First-principles data

Q: What does LDA give for Y$_4$Rh$_3$Pt (P4/mmm) ((110) biaxial strain, ε = +3%)?
A: The density of states within about 0.2 eV of the Fermi level is 0.520 states/eV per atom.

Task: estimate the HSE06+D3 result for C$_{18}$H$_{12}$N$_4$ (P$\bar{1}$) (at p = 2 GPa).
Answer: volume 9.5 Å³/atom
In experiments on C18H12N4 (P-1) at ambient pressure, the volume is 11.19 Å³/atom (295 K, diffraction).

Task: estimate the r²SCAN+D3(BJ) result for ZrTiVSe6 (Cm).
Answer: computed band gap 0.00 eV

Q: What does r2SCAN give for La$_2$MnAlO$_6$ (P4/mmm)?
A: The net moment is 0.40 μB/atom.

Task: estimate the HSE06 result for Ca$_3$SiO (Imma) ((010) biaxial strain, ε = -1.5%).
Answer: computed band gap 0.46 eV
In the lab, unstrained Ca3SiO (Imma) shows a band gap of 0.87 eV (powder, diffuse reflectance).

Task: estimate the r²SCAN+D3(BJ) result for C28H20N2O4 (C2/c).
Answer: lowest optical phonon at the zone centre (negative if imaginary) 30.43 cm⁻¹

Q: What does SevenNet-l3i5 (machine-learned potential) give for Mn2Zr2CSn2 (I4/mmm) (remark: doubtful: the cell is unstable against strain in DFT)?
A: The shear modulus (Hill average) is 35.77 GPa, the Young's modulus (Hill average) is 98.77 GPa, the elastic constant C11 is 168.6 GPa, the elastic constant C12 is 123.9 GPa, the elastic constant C13 is 108.7 GPa and the elastic constant C33 is 228.6 GPa.

Q: What does GAM give for V4C2AsSe (P-6m2)?
A: The volume is 11.8 Å³/atom.

Q: What does PBEsol give for MgScNO (Pbcm) (at p = 6 GPa) (remark: doubtful)?
A: The hole mass (harmonic mean over directions) is 0.480 m_e.

Q: What does PBEsol give for HgSnAs$_2$ (Pmm2) (remark: doubtful)?
A: The density of states within about 0.4 eV of the Fermi level is 0.155 states/eV per atom.

Q: What does MACE-MPA-0 (machine-learned potential) give for TiNb$_5$Ga$_2$C$_2$ (Amm2) (remark: without LO-TO splitting)?
A: The top optical phonon is 486 cm-1.

Task: estimate the r2SCAN result for Pt3Ni3PdSi2 (I-4m2) (at 6 GPa).
Answer: volume 14.3 Å³/atom